DFT results

| Compound | Space group | Case | experiment | Functional | Remark | Result |
|---|---|---|---|---|---|---|
| TiMo3N4 | #187 | +1% biaxial strain in the (11-20) plane | - | DFT-r2SCAN | - | lattice constant a 2.865 Å; lattice constant c 11.44 Å; density 8.065 g/cm³; mean distance to the nearest neighbour 2.149 Å; shortest distance from N to its first shell of neighbours 2.127 Å; longest distance from N to its first shell of neighbours 2.270 Å |
| HfSiC2 | #156 | - | - | DFT-r2SCAN | doubtful: it includes the strain energy of another functional's geometry | energy of formation -0.3 eV/atom |
| SnSiO4 | #4 | +1.8% shear strain between [100] and [010] | - | RPBE | doubtful | hole mass (harmonic mean over directions) 4.553 m_e |
| Ni4SiGe3 | #8 | -1.6% uniaxial strain along [100] | - | DFT-PBEsol | - | density of states within about 0.2 eV of the Fermi level 0.376 states/eV per atom; energy relative to the unstrained cell 1.767 meV/atom; uniaxial stress, positive in tension -2.746 GPa |
| InCuO | #39 | -3% uniaxial strain along [100], other dimensions held | - | DFT-PBE | - | mean distance to the nearest neighbour 2.005 Å; shortest distance from In to its first shell of neighbours 2.138 Å; longest distance from In to its first shell of neighbours 2.553 Å |
| ZrTiO4 | #186 | - | ZrTiO4 (alloy, Pbcn): Young's modulus 161 GPa (impulse excitation on ceramics of several porosities) | DFT-PBEsol | - | shear modulus (Hill average) 14.60 GPa; Young's modulus (Hill average) 41.53 GPa; Poisson's ratio (Hill average) 0.422; longitudinal speed of sound in a polycrystal 7.234 km/s; transverse speed of sound in a polycrystal 2.659 km/s; elastic Debye temperature 298.8 K |
| PbSrSn2O6 | P4/mmm | - | - | DFT (LDA) | without LO-TO splitting | top optical phonon 765 cm-1 |
| ScGa3O6 | #8 | +2.4% biaxial strain in the (001) plane | - | DFT-PBEsol | - | volume 11 Å³/atom |
| BaSrPI | #160 | - | - | DFT-PBE | - | computed smallest direct gap 1.552 eV |
| MgLaLuO4 | #107 | - | - | DFT-PBE | - | mean electron mass 0.57 m_e |
| Cd3SnTe4 | #221 | - | - | PET-OMat-S (machine-learned potential) | - | bulk modulus 41 GPa |
| Ni3Au | #44 | +1.5% biaxial strain in the (010) plane | - | DFT (LDA) | - | density of states within about 0.2 eV of the Fermi level 1.802 states/eV per atom; mean Fermi velocity 1.633 10⁵ m/s; spin polarisation near the Fermi level -76.28 %; largest spin moment on one atom 0.536 μB |